First-principles data

When Sc2Ba2O5 (No. 46) is calculated with PBE0, of the electrons alone, at long wavelengths, the birefringence Δn is 0.009 and the refr. index is 1.928.

When TiC (No. 221) is calculated with r2SCAN, the transport spin polarisation Pt (negative for minority spin) is -7 %, the minimum plasma energy ħω_p over all directions is 6.32 eV, the highest Drude plasma frequency along any direction is 6.32 eV, the ρλ is 5.6 10⁻¹⁶ Ω m², the (ρλ)_min (best transport axis) is 5.6 10⁻¹⁶ Ω m² and the worst-axis ρλ product is 5.6 10⁻¹⁶ Ω m².

When Ca2MoO4 (Pbca) is calculated with r2SCAN+U, the atomic volume is 13.2 Å³/atom.

We ran Meep, on r2SCAN+D4 on CdI2-type TiTe2 and found that its wire-grid polarizer extinction ratio at 365 nm is 28.2 dB and its 365 nm transmittance as a wire-grid polarizer is 65 %.

When Th3Y (No. 221) is calculated with r2SCAN+rVV10, the atomic volume is 31.7 Å³/atom.

We ran HSE06 on 2H-SiC and found that its calculated Eg (direct) is 5.06 eV. As measured, SiC (3C, F-43m) has a smallest direct gap of 5.8 eV (X5v-X1c critical point transition, assigned with band calculation, reflectivity).

When Zr7O11N2 (No. 1) is calculated with a calculation of effective masses (r2SCAN on HSE06's structure, without spin-orbit coupling), the abs(Ec↑ − Ec↓) is 0.00 eV, the interband spacing to the next-higher band at the electron band edge is 0.19 eV, the smallest energy separation to the next band among states near the valence band maximum is 0.07 eV, the hole effective mass in the lightest direction is 3.83 m_0, the magnitude of the exchange splitting of the valence band edge is 0.00 eV and the energy separation to the next band at the valence band maximum is 0.27 eV.

We ran r2SCAN+rVV10 on CrSeBr (Pmmn) (remark: without scattering by spins) and found that its lattice thermal conductivity along the a axis at room temperature from the Boltzmann transport equation with r2SCAN is 17.46 W/m-K, its lattice contribution to the thermal conductivity along b at room temperature (Boltzmann transport, r2SCAN meta-GGA) is 8.70 W/m-K, its κL along c at room temperature (r2SCAN-BTE) is 0.97 W/m-K, its isotropic average of the lattice thermal conductivity tensor at room temperature without isotopic disorder (phonon Boltzmann equation, r2SCAN meta-GGA) is 9.38 W/m-K and its largest principal value of the lattice thermal conductivity tensor at room temperature from r²SCAN with van der Waals interactions is 17.5 W/m-K.

When AgHoS2 (No. 96) is calculated with r2SCANh (remark: 4f moments left out), the total magnetic moment per atom is 0.00 μB per atom.

We ran r2SCAN+rVV10 on the (021) facet of MoLaO4 (No. 15) and found that its γ_surf is 1.03 J/m^2.

We ran r2SCAN+rVV10 on ordered In0.2Ga0.8Sb (No. 44) and found that its compression modulus is 53 GPa.

We ran r2SCAN on Ca2ScRuO6 (P21/c) and found that its largest site-resolved magnetic moment is 1.57 Bohr magnetons, its net magnetization is 0.00 T and its E(lowest non-FM order) − E(FM) is -40 meV per magnetic atom.

We ran r2SCAN on Pd12La2As7 (No. 147) and found that its atomic volume is 17.4 Å³/atom.

When FeMn2 (No. 139) is calculated with r2SCAN, the total magnetic moment per atom is 0.00 μB per atom.

We ran r2SCAN on the (130) facet of Rb2SiAs2 (No. 72) and found that its γ_surf is 0.21 J/m^2.

When Cd3Te2S (P3m1) is calculated with r2SCAN, the shear modulus G is 15 GPa and the Young's modulus is 40 GPa.

We ran r2SCAN on TaSmO4 (No. 13) and found that its shear modulus G is 75 GPa and its Young's modulus is 196 GPa.

When the (010) facet of SnBeAsP (No. 9) is calculated with r2SCAN, the γ_surf is 0.89 J/m^2.

When SnCuZr (No. 62) is calculated with r2SCAN, the ρ(300 K) for 8 nm × 8 nm wire from r2SCAN is 31.9 μΩ cm.

When Pm2Au5 (Ibam) is calculated with r2SCAN (remark: 4f moments left out), the total magnetic moment per atom is 0.00 μB per atom.

We ran r2SCANh on cochromite (Cr2CoO4) and found that its largest site-resolved magnetic moment is 2.47 Bohr magnetons, its net magnetization is 0.49 T and its E(lowest non-FM order) − E(FM) is -58 meV per magnetic atom. When Cr2CoO4 (Fd-3m) is measured, the saturation moment per atom is 0.01143 μB (normal cubic spinel, single crystal, magnetometry).

When SnTi3C2 MAX phase (No. 194) is calculated with the bands' velocities (r2SCAN, with PBEsol's spin-orbit correction), the bare plasma frequency from the r2SCAN functional, after any correction for spin-orbit effects is 3.97 eV.

We ran r2SCAN on the (01-13) surface of Ti3Ta2C4 (P-3m1) and found that its γ_surf is 2.10 J/m^2.

When Mn2HoGe2 (No. 139) is calculated with r2SCAN (remark: 4f moments left out), the largest site-resolved magnetic moment is 3.51 Bohr magnetons, the net magnetization is 0.00 T, the absolute DOS spin polarization at EF is 0.00 % and the E(lowest non-FM order) − E(FM) is -52 meV per magnetic atom.